When rhombohedral IGZO (R3m, no. 160) (under biaxial strain of -2% in the (0001) plane) is calculated with PBE, the average electron effective mass is 0.19 mₑ. Experimentally, unstrained InGaZnO4 (amorphous) has an electron mass of 0.34 m_e.
We ran PBE on tetragonal dimanganese antimonide (P4/nmm, no. 129) (spin-paired calculation) and found that its density of electronic states g(E) within roughly 0.2 eV on either side of the Fermi level is 1.297 states/eV per atom.
We ran MACE-MPA-0 (machine-learned potential) on monoclinic LaYNb2O8 (C2, no. 5) and found that its volume per atom is 13.6 Å3/atom.
When trigonal ordered Ga0.5Al0.5N (P3m1, no. 156) (under biaxial strain of +0.5% in the (10-10) plane) is calculated with PBEsol, the volume per atom is 11.0 Å3/atom.
When trigonal Ta2CN (P3m1, no. 156) is calculated with PBEsol (remark: doubtful), the c lattice constant is 5.866 Å.
When orthorhombic CdZnGe4O10 (Amm2, no. 38) (under biaxial strain of -1.6% in the (001) plane) is calculated with r2SCAN, the average electron effective mass is 0.24 mₑ.
We ran revPBE on orthorhombic La2AgGe3Si3 (Amm2, no. 38) and found that its formation energy is -0.29 eV/atom.
When orthorhombic WTiSi2 (Pmc2_1, no. 26) (under biaxial strain of +1% in the (001) plane) is calculated with PBEsol, the lattice parameter along the a axis is 3.963 Å, the unit cell dimension b is 4.864 Å, the c lattice constant is 5.934 Å, the mass per unit volume is 8.357 g cm⁻³, the ⟨d_NN⟩ is 2.506 Å and the min. Ti–1NN distance is 2.520 Å.
We ran LDA on Sc5BN6 (P3m1) (remark: doubtful: it includes the strain energy of another functional's geometry) and found that its formation energy is -1.70 eV/atom.
We ran GLLB-SC on trigonal TiSiC2 (P3m1, no. 156) (12 GPa) and found that its calculated band gap is 2.02 eV.
We ran PET-MAD-S 1.6 (machine-learned potential) on tetragonal potassium tetrafluoroargentate(II) (I4/mmm, no. 139) (under biaxial strain of -0.75% in the (110) plane) and found that its volume per atom is 17.4 Å3/atom. In experiments on unstrained K2AgF4 (Cmce), the volume is 17.95 Å³/atom (200 K, diffraction).
When L12 PdCu3 (Pm-3m, no. 221) (+2% equibiaxial strain in (111), other strain components zero) is calculated with PBEsol (remark: without LO-TO splitting), the top zone-centre optical mode is 233 1/cm.
We ran SevenNet-0 (machine-learned potential) on orthorhombic CoAuSn8 (C222, no. 21) (-2% uniaxial strain parallel to [100]) and found that its volume per atom is 24.6 Å3/atom.
We ran PBE on Mg5Hg3 (P63/mcm) (+4.5% shear strain between [1-100] and [11-20]) and found that its ⟨d_NN⟩ is 2.850 Å, its min. Mg–1NN distance is 2.798 Å and its maximum distance from Mg to its first-shell neighbors is 3.822 Å.
We ran BLYP on rhombohedral NbSn3S8 (R-3m, no. 166) (remark: without LO-TO splitting) and found that its top zone-centre optical mode is 318 1/cm.
We ran SevenNet-l3i5 (machine-learned potential) on monoclinic Hf2Ti2Si3Ge (Pm, no. 6) and found that its polycrystalline shear modulus in the Voigt-Reuss-Hill approximation is 69.16 GPa and its polycrystalline Young's modulus (Hill) is 177.4 GPa.